Benchmark for C3H4N6O4 (Pna21)

Volume
- calculated, r²SCAN+rVV10: 9.17 Å³/atom
- measured: 9.60 Å³/atom (150 K, diffraction)